Cd2Mg3S3Se2 (Imm2), +0.8% biaxial strain in the (010) plane / BEEF-vdW / calculated electronic band gap: 1.97 eV
manganese silver indium telluride MnAgIn$_2$Te$_4$ (I$\bar{4}$2m), ε$_{biax}$ = -1.5% in the (001) plane / DFT-HSE06 / calculated electronic band gap: 0.00 eV
MoSSe$_3$V (P3m1) / DFT (LDA) / calculated electronic band gap: 0.00 eV
Al$_5$AsGa$_2$P$_6$ (R3m) / DFT-PBEsol / calculated electronic band gap: 1.18 eV
barium indate (Ba$_2$In$_2$O$_5$) (C2/m) / SCAN / calculated electronic band gap: 2.21 eV; vs experiment: Ba2In2O5 (Ima2): optical gap = 2.94 eV (at an unstated temperature, by diffuse reflectance spectroscopy, on a polycrystal)
Mg$_2$O$_6$SbY (R3), +3.6% [0001]/[1$\bar{1}$00] shear strain / TASK / calculated electronic band gap: 5.41 eV
HgTe (P3221), -1.2% uniaxial strain along [0001] / DFT-HSE06 / calculated electronic band gap: 1.32 eV; vs experiment: unstrained HgTe (F-43m): band gap = 0.0 eV (300 K)
Y6Au4AlGa (Fmmm) / r2SCAN+D3(BJ)-ATM / calculated electronic band gap: 0.00 eV